DFT results

When In2BiGaO6 (R3, #146) is calculated with PBE+D3(BJ) (remark: doubtful: it includes the strain energy of another functional's geometry), the ΔEf is -1.55 eV atom⁻¹. We ran PBEsol on a thin film exposing the (001) face of TiSi2 (titanium disilicide) (about 7 Å thick, with V for the outermost Si) and found that its magnetic moment per atom is 0.21 Bohr magnetons per atom. When neutral arsenic on the antimony site (AsSb) in In2AlAs2Sb (P3m1, #156) (24-atom cell) is calculated with PBEsol, the mean outward relaxation of the nearest neighbours around the defect is -0.127 Å and the maximum host-atom displacement Δr_max is 0.155 Å. We ran PBEsol on an oxygen substitutional on nitrogen (ON) in Zr4C3N (R-3m, #166) (1 in 4) and found that its mean density of states in a window of roughly ±0.4 eV centred on EF is 0.199 states/eV per atom. When InGa4PSb4 (Cm) is calculated with SevenNet-0 (machine-learned potential), the Hill shear modulus is 16.81 GPa, the Young's modulus (Voigt–Reuss–Hill average) is 44.60 GPa, the polycrystalline Poisson's ratio ν (Hill average) is 0.327, the Vickers hardness (empirical model) is 2.538 GPa, the longitudinal sound speed in the polycrystalline material is 3.549 km/s and the transverse acoustic velocity vT in polycrystalline form is 1.800 km/s. When a two-dimensional (2D) nanosheet of YLuCl6 (C2, #5) (1 layer) is calculated with r²SCAN+D3(BJ)-ATM, the ΔEf is -2.61 eV atom⁻¹. We ran HSE06@PBE on the (0 1 0) surface of In3Al2P2As3 (Cm, #8) (4.1 Å film) and found that its ionization potential (IP) is 5.86 eV. When CuAlHf2O6 (R3, #146) is calculated with PBE, the crystallographic density Dx is 7.998 g cm⁻³, the mean nearest-neighbour distance is 1.989 Å, the a is 5.323 Å, the lattice constant c is 13.80 Å and the average distance d_avg from Hf to the 6 nearest atoms is 2.117 Å. When neutral antimony on the chromium site (SbCr) in CuAl2-type chromium diantimonide (24-atom cell) is calculated with PBEsol, the mean outward relaxation of the nearest neighbours around the defect is 0.139 Å and the maximum host-atom displacement Δr_max is 0.184 Å. When an yttrium substitutional on zirconium (YZr) in ordered Hf0.5Zr0.5 (P-6m2, #187) (1 in 18) is calculated with r2SCAN (remark: doubtful: it includes the strain energy of another functional's geometry), the substitution energy is 0.41 eV. We ran PBE on the (1 0 0) surface of BiAlO3 (C2/m, #12) (11.8 Å film) and found that its electron affinity χ is 3.40 eV. When the (0 1 0) surface of cotunnite-type calcium dihydride (Pnma, #62) (5.3 Å film) is calculated with RPBE, the electron affinity χ is 1.20 eV. When a thin film exposing the (001) face of WGeSi (about 12 Å thick ({110} on the underlying tetragonal axes), with Pt for the outermost Ge) is calculated with PBE, the vacuum work function is 5.00 eV. When a two-dimensional (2D) nanosheet of Mo2V2Se3Te5 (Pm, #6) (2 layers) is calculated with PBE+D3(BJ), the energy of cleavage is 0.72 J/m². When the (1 1 0) surface of ordered Ta0.5Nb0.5C (P4/mmm, #123) (6.7 Å film) is calculated with PET-OMAD-S (machine-learned potential), the specific surface energy is 1.59 J/m². When the (11-20) surface of O3-sodium cobalt oxide (R-3m, #166) (5.8 Å film) is calculated with r²SCAN+rVV10, the electron affinity χ is 3.15 eV. We ran PBEsol on β-PtI2 (P21/c) and found that its volume per atom is 31.7 Å³/atom. When an oxygen substitutional on nitrogen (ON) (site 1 of 3) in Hf3CN2 (P2/m, #10) (1 in 8) is calculated with MACE-MPA-0 (machine-learned potential), the substitution energy is -1.37 eV. When the (1 0 0) surface of W4BO (I-4m2, #119) (8.7 Å film) is calculated with RPBE (remark: doubtful: it includes the strain energy of another functional's geometry), the specific surface energy is 1.85 J/m². When PtCuAl4 (I422) is calculated with PBE, the a is 6.126 Å, the lattice constant c is 5.014 Å, the crystallographic density Dx is 6.469 g cm⁻³, the mean nearest-neighbour distance is 2.590 Å and the shortest interatomic contact is 2.507 Å. We ran PW91 on ScTaPb2Ge2 (C2, #5) (remark: doubtful: it includes the strain energy of another functional's geometry) and found that its energy of mixing ΔE_mix (reference states: ScTaGe4 and ScTaPb4, both in space group F222) is 89.10 meV per atom. When ordered GaP0.8As0.2 (R3m, #160) is calculated with PBEsol, the a is 3.877 Å, the lattice constant c is 47.47 Å, the crystallographic density Dx is 4.414 g cm⁻³, the mean nearest-neighbour distance is 2.362 Å and the shortest interatomic contact is 2.351 Å. We ran r²SCAN+rVV10 on a silicon substitutional on aluminum (SiAl) (site 1 of 2) in InGa2Al2As5 (Cm, #8) (1 in 6) and found that its calculated largest Eg near the Fermi energy is 0.502 eV and its calculated gap between the highest occupied and lowest unoccupied levels is 0.000 eV. When Li2BaSrB6S12 (P1, #1) is calculated with PBE, the volume per atom is 22.5 Å³/atom. When Ni2Cu5 (C2/m, #12) is calculated with r2SCAN, the ΔEf is 0.03 eV atom⁻¹. When ZrPtSe2Te2 (Pm) is calculated with PBE+D3(BJ), the a is 5.875 Å, the b is 3.849 Å, the lattice constant c is 6.387 Å, the crystallographic density Dx is 8.044 g cm⁻³, the mean nearest-neighbour distance is 2.617 Å and the angle β between the conventional lattice vectors a and c is 91.54 deg. We ran WC on ceria (cerium(IV) oxide) (remark: doubtful: it includes the strain energy of another functional's geometry) and found that its ΔEf is -3.49 eV atom⁻¹. In experiments on CeO2 (Fm-3m), the formation enthalpy is -1088.7 kJ/mol (cerianite, 298.15 K). When Cl substituting for S in galena (PbS) (Fm-3m) (1 in 16) is calculated with PBE, the a is 6.023 Å, the ⟨d⟩ from the doped site to its 6 NNs is 3.136 Å and the change in cell volume per atom is 0.850 %. When ordered SnS1.5Te0.5 (R-3m, #166) is calculated with PET-OMAD-S+D3(BJ) (machine-learned potential), the ΔEf is -0.44 eV atom⁻¹. We ran r2SCAN on a neutral native antimony interstitial (Sb_i) in LiSb (P4/mmm, #123) (32-atom cell, Li-rich) (remark: doubtful) and found that its defect formation enthalpy ΔHf is 2.89 eV. We ran r2SCAN on the (11-20) surface of delafossite copper(I) gallium oxide (5.9 Å film) and found that its calculated Eg^dir is 1.007 eV. When CuGaO2 (Pna21) is measured, the optical gap is 1.47 eV (at an unstated temperature, by diffuse reflectance, on a powder). We ran PBE on ordered Ga0.8Al0.2Sb (Imm2, #44) and found that its volume per atom is 29.9 Å³/atom.